compound  symmetry  system  functional  remark  result  expt.
LaNaTe2(10-10) slab  R-3m, rhombohedral  5.3 Å thick layer  vdW-DF-C09  -  CBM depth below vacuum 3.78 eV  -
NaH3SO5  Cc  -  MACE-MPA-0 (machine-learned potential)  -  average volume per atom 11.5 Å³ per atom  volume 10.83 Å³/atom (diffraction)
hexagonal-diamond germanium  -  Sn_Ge, on 1 of 36 sublattice sites  HSE06  doubtful: the step to a band edge, which was taken from another method's bands, may not hold here  calculated energy separation between the highest filled and lowest empty states 0.000 eV  -
PtCo5  P2/m, monoclinic  -  MEAM (force field)  -  lowest q = 0 optical phonon frequency ν_opt (minus sign if imaginary) 103.2 cm-1  -
WMoN2  P63/mmc  under +0.75% of biaxial strain in the (0001) plane (on the ordered crystal's own axes)  SCAN  -  average DOS within approximately ±0.4 eV of the Fermi level 0.388 states/eV per atom  -
In2AlP2As  Cm  (010) surface, 10.3 Å film  r2SCAN  -  CBM depth below vacuum 4.09 eV  -
InAlAsSb  R3m  Se substituting for As, 14.3% Se  PBE  -  average DOS within approximately ±0.4 eV of the Fermi level 0.434 states/eV per atom  -
Sb2AsS2  C2/m  neutral Sb-on-As antisite, 30-atom cell  r2SCAN  doubtful: the average over energy may be far from the value at the Fermi level itself, and can even change the other way  average DOS within approximately ±0.4 eV of the Fermi level 0.015 states/eV per atom  -
TiMoS3Se  P3m1  neutral S-on-Mo antisite, 24-atom cell  r2SCAN  doubtful  average DOS within approximately ±0.4 eV of the Fermi level 0.441 states/eV per atom  -
rock-salt scandium bismuthide  Fm-3m, cubic  -  PBEsol  -  formation energy per atom -0.75 eV per atom  -
ThRu2B2  Fddd  (001) surface, 10.0 Å film  r2SCAN  -  average DOS within approximately ±0.2 eV of the Fermi level 0.337 states/eV per atom  -
ZrHfGeSiO8  I-4, tetragonal  -  B3LYP  doubtful: it includes the strain energy of another functional's geometry  E_mix (ref. Zr2GeSiO8 and Hf2GeSiO8, both I-4) 0.032 meV/atom  -